Calculations on tetragonal LiMgBi (P4/nmm, No. 129) with PBEsol yield a density ρ of 5.848 g/cm3, a ⟨d_NN⟩ of 2.886 Å, a unit-cell parameter a of 4.322 Å, a c-axis length of 7.304 Å and a mean bond length between the Bi site and its 9 nearest neighbours of 2.984 Å. Calculations on SiHfS4 (Cmmm) with PBEsol yield a density ρ of 4.813 g/cm3, a ⟨d_NN⟩ of 2.342 Å, a unit-cell parameter a of 8.115 Å, a unit cell dimension b of 8.292 Å, a c-axis length of 3.434 Å and a mean bond length between the Si site and its 6 nearest neighbours of 2.312 Å. Calculations on tetragonal WTeO6 (P4cc, No. 103) with r²SCAN yield a density ρ of 6.473 g/cm3, a ⟨d_NN⟩ of 1.862 Å, a unit-cell parameter a of 5.234 Å, a c-axis length of 7.630 Å and a mean bond length between the Te site and its 5 nearest neighbours of 1.891 Å. Calculations on monoclinic KTlH4N2 (Pm, No. 6) with LDA yield a density ρ of 4.653 g/cm3, a ⟨d_NN⟩ of 1.400 Å, a unit-cell parameter a of 5.191 Å, a unit cell dimension b of 3.508 Å, a c-axis length of 5.723 Å and a lattice angle β of the conventional cell of 109.4 °. With PBE, we obtain for trigonal Ti2AlN3 (P-3m1, No. 164) a density ρ of 4.924 g/cm3, a ⟨d_NN⟩ of 2.065 Å, a unit-cell parameter a of 2.961 Å, a c-axis length of 7.316 Å and a mean bond length between the Ti site and its 6 nearest neighbours of 2.125 Å. Experimentally, Cu3TaSe4 (P-43m) has a = 5.664 Å (powder). With PBE, we obtain for sulvanite-type copper tantalum selenide (P-43m, No. 215) a density ρ of 6.044 g/cm3, a ⟨d_NN⟩ of 2.466 Å, a unit-cell parameter a of 5.738 Å and a mean bond length between the Se site and its 4 nearest neighbours of 2.473 Å. In experiments on BiAlO3 (perovskite, R3c), the density is 8.201 g/cm³ (from unit-cell volume). Calculations on orthorhombic BiAlO3 (Imma, No. 74) with r²SCAN yield a density ρ of 8.753 g/cm3, a ⟨d_NN⟩ of 2.015 Å, a unit-cell parameter a of 5.326 Å, a unit cell dimension b of 7.527 Å, a c-axis length of 5.375 Å and a mean bond length between the Bi site and its 5 nearest neighbours of 2.427 Å. Calculations on Ge5As3 (P4/mmm) (P4/mmm order with 42% unlike pairs) with PBE yield a density ρ of 6.069 g/cm3, a ⟨d_NN⟩ of 2.697 Å, a unit-cell parameter a of 5.462 Å and a c-axis length of 5.393 Å. Measurements on PdGe (Pnma) find a = 5.8, b = 3.5 Å (powder, X-ray diffraction, on the paper's own axes). With PBEsol, we obtain for MnP-type PdGe (Pnma) a density ρ of 9.396 g/cm3, a ⟨d_NN⟩ of 2.484 Å, a unit-cell parameter a of 5.716 Å, a unit cell dimension b of 3.569 Å, a c-axis length of 6.205 Å and a mean bond length between the Pd site and its 10 nearest neighbours of 2.720 Å. Calculations on tetragonal WGePt (I4mm, No. 107) with PBE yield a density ρ of 15.50 g/cm3, a ⟨d_NN⟩ of 2.624 Å, a unit-cell parameter a of 3.499 Å, a c-axis length of 7.900 Å and a mean bond length between the Pt site and its 10 nearest neighbours of 2.769 Å. Calculations on orthorhombic GaAlSbBi (Pmm2, No. 25) with PBE yield a density ρ of 5.589 g/cm3, a ⟨d_NN⟩ of 2.729 Å, a unit-cell parameter a of 4.478 Å, a unit cell dimension b of 4.482 Å, a c-axis length of 6.327 Å and a mean bond length between the Sb site and its 4 nearest neighbours of 2.716 Å. With PBE+D3(BJ), we obtain for monoclinic ZrPtS2Se2 (P2/m, No. 10) a density ρ of 6.609 g/cm3, a ⟨d_NN⟩ of 2.496 Å, a unit-cell parameter a of 5.889 Å, a unit cell dimension b of 3.684 Å, a c-axis length of 5.923 Å and a lattice angle β of the conventional cell of 96.38 °. Measurements on Au (Fm-3m) find a density of 19.3 g/cm³ (fc cubic, 293 K) and a = 4.07 Å (fcc, 298 K). Calculations on Au (Fm-3m) with PBEsol yield a density ρ of 19.24 g/cm3, a ⟨d_NN⟩ of 2.886 Å, a unit-cell parameter a of 4.081 Å and a mean bond length between the Au site and its 12 nearest neighbours of 2.886 Å. Calculations on orthorhombic FeCoGa2 (Pmc21, No. 26) with PBE yield a density ρ of 8.115 g/cm3, a ⟨d_NN⟩ of 2.506 Å, a unit-cell parameter a of 4.119 Å, a unit cell dimension b of 5.096 Å and a mean bond length between the Ga site and its 2 nearest neighbours of 2.522 Å. In the lab, InAs (P63mc) shows a = 4.274 Å (wurtzite). In the lab, InAs (cubic, F-43m) shows a density of 5.667 g/cm³ (300 K). With PBEsol, we obtain for wurtzite indium arsenide (P63mc, No. 186) a density ρ of 5.579 g/cm3, a ⟨d_NN⟩ of 2.635 Å, a unit-cell parameter a of 4.297 Å, a c-axis length of 7.062 Å and a mean bond length between the As site and its 4 nearest neighbours of 2.637 Å. Calculations on monoclinic WMnB8 (P2/m, No. 10) with PBE yield a density ρ of 6.734 g/cm3, a ⟨d_NN⟩ of 1.834 Å, a unit-cell parameter a of 4.834 Å, a unit cell dimension b of 2.970 Å, a c-axis length of 5.586 Å and a lattice angle β of the conventional cell of 90.01 °.